formula & symmetry & functional & result & experiment \\
\hline
Sr$_2$LaCoO$_5$ & P4/nmm & r²SCAN+U & net magnetic moment μ 0.00 Bohr magnetons per atom & - \\
MgAl$_2$(CN$_2$)$_4$ & R$\bar{3}$m & DD-RSH-CAM & computed energy band gap 4.91 eV & - \\
silicon diselenide & I$\bar{4}$2d & DFT-HSE06 & V/N 52.7 A^3/atom & SiSe2 (Ibam): volume 28.25 Å³/atom (diffraction) \\
Y2IrO5 & P-1 & DFT-r2SCAN & V/N 13.2 A^3/atom & - \\
NiSb$_3$O$_6$ & P2/c & r²SCAN+U+rVV10 & ρ 5.95 g/cm3; decomposition energy ΔE$_d$ (compound minus competing phases) 54 meV/atom & - \\
MgFe$_3$Cu$_2$Al$_4$ & P4/mmm & r²SCAN+rVV10 & ρ 5.52 g/cm3; decomposition energy ΔE$_d$ (compound minus competing phases) 57 meV/atom; cohesion energy 4.16 eV atom⁻¹; N(E$_F$) 0.35 per eV per atom & - \\
Li$_2$NiO$_2$ & Cmc2$_1$ & r²SCAN+U & net magnetic moment μ 0.00 Bohr magnetons per atom & - \\
Mg3WP4 & Pmn21 & r²SCAN+rVV10 & E$_{form}$ -0.36 eV atom⁻¹ & - \\
Co13Pt3 & Pmm2 & DFT-r2SCAN & maximum local magnetic moment 2.03 Bohr magnetons; J$_s$ 1.57 T; magnitude of the spin polarisation of the Fermi-level density of states 61 %; energy of the lowest non-ferromagnetic order relative to the ferromagnetic state 37 meV per magnetic atom & - \\
Mn$_2$Pd$_3$S$_6$ & R$\bar{3}$m & the RPA on the rivals' mixture (on r²SCAN's orbitals) & ΔE$_{RPA}$ relative to the competing phase mixture 76 meV/atom & - \\
Bi$_2$CoMnO$_6$ & C2/c & r²SCAN+U & bulk modulus K 131 GPa & - \\
InNbRuS5 & P1 & r²SCAN+rVV10 & V/N 19.4 A^3/atom & - \\
Ni$_2$SiTe$_4$ & C2/m & r²SCAN+rVV10 & ρ 6.83 g/cm3; decomposition energy ΔE$_d$ (compound minus competing phases) 226 meV/atom; cohesion energy 3.54 eV atom⁻¹; N(E$_F$) 0.51 per eV per atom & - \\
Au2MoS4 & I-4 & r²SCAN+rVV10 & E$_{form}$ -0.21 eV atom⁻¹ & - \\
LaHfSbO$_5$ & P2$_1$/c & r²SCAN+rVV10 & E$_{form}$ -3.12 eV atom⁻¹ & - \\
CaCu2O3 & Cmmm & r²SCAN+U+rVV10 & maximum local magnetic moment 0.59 Bohr magnetons; J$_s$ 0.00 T; energy of the lowest non-ferromagnetic order relative to the ferromagnetic state -168 meV per magnetic atom & CaCu2O3 (orthorhombic pseudo-ladder, Pmmn): ordered moment 0.2 μB (single crystal, for Cu, neutron diffraction) \\
K2Nb4O11 & P1 & DFT-r2SCAN & E$_{form}$ -2.81 eV atom⁻¹ & - \\
strontium manganite & P6$_3$/mmc & r²SCAN+U & bulk modulus K 161 GPa & SrMnO3 (6-layer polytype, P63/mmc): bulk modulus 143.7 GPa (powder, synchrotron XRD in diamond anvil cell) \\
BaV$_2$Sb$_2$ & Pmm2 & DFT-r2SCAN & E$_{form}$ -0.59 eV atom⁻¹ & - \\
HfAl$_3$Si & Pmma & DFT-r2SCAN & computed energy band gap 0.00 eV & - \\
Hf$_3$PtC$_2$(10$\bar{1}$0) & P6$_3$/mmc & DFT-r2SCAN & surface energy σ 1.98 J m⁻² & - \\
Bi2Sb2Te3 & R-3m & DFT-HSE06 & computed energy band gap 0.00 eV & - \\
InWN$_3$ & Pna2$_1$ & DFT-r2SCAN & E$_{form}$ -0.23 eV atom⁻¹ & - \\
SnS$_3$ & P2$_1$/m & DFT-HSE06 & computed min. direct gap 1.30 eV & - \\